Calculated properties

- Cs₂ZnH₄ (cesium zinc hydride) (I4/mmm, No. 139): DFT (r2SCAN) average volume per atom 18.4 Å³/atom
- Mg₆CdZnTe₈ (magnesium cadmium zinc telluride) (P4/mmm, No. 123): DFT (r2SCAN) theoretical density 5.310 g/cm^3, mean nearest-neighbour (NN) spacing 2.932 Å, lattice parameter along the a axis 5.952 Å, length of lattice vector c 11.87 Å, average nearest-neighbor distance at the 6-coordinate Te site 2.973 Å
- ZnBi₂TiO₆ (zinc bismuth titanium oxide) (R3, No. 146): LDA+U (remark: doubtful) orientationally averaged effective hole mass (harmonic average) 1.549 mₑ
- Cs₂SnP₂ (cesium tin phosphide) (Ibam, No. 72): r2SCAN+SOC average electron effective mass 0.93 mₑ
- Y₃GaN (yttrium gallium nitride) (Pm3̄m, No. 221), under uniaxial strain of +0.8% in the [001] direction: r2SCAN-L average volume per atom 21.2 Å³/atom
- Mg₂Zn₃S₅ (magnesium zinc sulfide) (R3m, No. 160), strained +1.12% in shear between [11̄00] and [112̄0]: DFT (r2SCAN) E_strain 0.231 meV/atom, stress in shear 0.319 GPa
- epsilon-Au₃In, -3% strain along the [001] axis, no transverse cell relaxation: DFT (r2SCAN) calculated electronic band gap 0.00 eV
- MgZn₃O₄ (magnesium zinc oxide) (Cmcm, No. 63): hybrid DFT (HSE06) calculated electronic band gap 3.19 eV; vs experiment: Mg0.25Zn0.75O (alloy, wurtzite, P63mc): band gap 3.8 eV (film, 300 K, optical absorption)
- Cu4SnSiS6 (Cm): r2SCAN+SOC average volume per atom 18.7 Å³/atom
- B2 CoGa (Pm3̄m, No. 221), under uniaxial strain of -1% in the [001] direction: DFT (r2SCAN) (remark: without LO-TO splitting) highest Γ-point phonon frequency 247 cm⁻¹
- Ta-Nb-W compound TaNb₂W₃ (P4/mmm, No. 123): optB88-vdW average volume per atom 17.0 Å³/atom
- Ta-Ru compound TaRu₅ (Cmmm, No. 65): PET-OMat-S (machine-learned potential) average volume per atom 14.5 Å³/atom
- Ca-Ru compound Ca₄Ru (Pm3̄m, No. 221): hybrid DFT (HSE06) minimum optical phonon frequency ω_min at the Γ point (imaginary modes negative) 56.73 cm⁻¹
- KSrRhF₆ (potassium strontium rhodium fluoride) (P312, No. 149): RS-DDH calculated smallest direct gap 7.388 eV
- Ti-Al compound Ti₂Al (I4/mcm, No. 140): rev-vdW-DF2 average volume per atom 16.9 Å³/atom
- Hf-Mo compound Hf₂Mo (I4/mmm, No. 139): hybrid DFT (HSE06) (remark: doubtful: it includes the strain energy of another functional's geometry) heat of formation 0.05 eV per atom
- Sn3Pt2S8Se2 (P3m1), -1% uniaxial strain along [11-20]: optPBE-vdW average volume per atom 23.0 Å³/atom
- F₄O₂Rb₂Te (C2/m, No. 12): DFT (LDA) (remark: doubtful: it includes the strain energy of another functional's geometry) heat of formation -2.32 eV per atom
- nitrogen dioxide (P1̄, No. 2): HSE06+BSE E_B of the lowest-lying direct exciton 3.953 eV
- Pt-Au-Cu compound Pt₂AuCu₂ (C2/m, No. 12): PET-OMat-S (machine-learned potential) compression modulus 175 GPa
- Ba₃S₄Sb₂Te₂ (R3̄m, No. 166): BEEF-vdW average electron effective mass 0.25 mₑ
- Ba₂CaTe₃ (barium calcium telluride) (P3̄m1, No. 164): DFT (r2SCAN) orientationally averaged effective hole mass (harmonic average) 0.433 mₑ, Voigt–Reuss–Hill shear modulus 19.62 GPa, polycrystalline Young's modulus (Hill) 49.16 GPa, stiffness matrix element C11 56.78 GPa, stiffness matrix element C12 18.39 GPa
- RbRhTe2 (R-3m): WC (remark: doubtful: it includes the strain energy of another functional's geometry) heat of formation -0.61 eV per atom
- ReS₂Se₂Sn (P6̄m2, No. 187): DFT (LDA) minimum optical phonon frequency ω_min at the Γ point (imaginary modes negative) 36.00 cm⁻¹
- AsSbSnSr₂ (P2₁/m, No. 11): r2SCAN+D3(BJ) calculated electronic band gap 0.47 eV
- Mg2SiO4 (P-3m1), -1.2% uniaxial strain along [1-100]: HSE12 calculated electronic band gap 7.23 eV; vs experiment: unstrained Mg2SiO4 (forsterite, Pnma): band gap 8.7 eV (300 K, normal-incidence specular reflectance)
- As₃Ga₃InSb (Amm2, No. 38): hybrid DFT (HSE06) average electron effective mass 0.04 mₑ
- SrHgF₄ (strontium mercury fluoride) (P4/nmm, No. 129), (2,2) superlattice: SevenNet-l3i5 (machine-learned potential) Voigt–Reuss–Hill shear modulus 10.31 GPa, polycrystalline Young's modulus (Hill) 29.73 GPa, Poisson's ratio (Hill) 0.442
- elpasolite F₆GaKRb₂: HSE06+BSE E_B of the lowest-lying direct exciton 1.897 eV, excitation energy of the lowest-lying bright excitonic state 6.931 eV, n_BSE(589 nm) 1.491
- Sr-Zn compound SrZn₃ (R3̄m, No. 166): DFT (LDA) density of states within about 0.2 eV of the Fermi energy 0.499 states/eV per atom, Fermi velocity averaged over the Fermi surface 6.591 10⁵ m/s
- B2 AlIr: MACE-MPA-0 (machine-learned potential) (remark: without LO-TO splitting) highest Γ-point phonon frequency 256 cm⁻¹
- stannite CdCu₂SiTe₄, under biaxial strain of +1% in the (110) plane: GW (G0W0@HSE06) calculated smallest direct gap 1.192 eV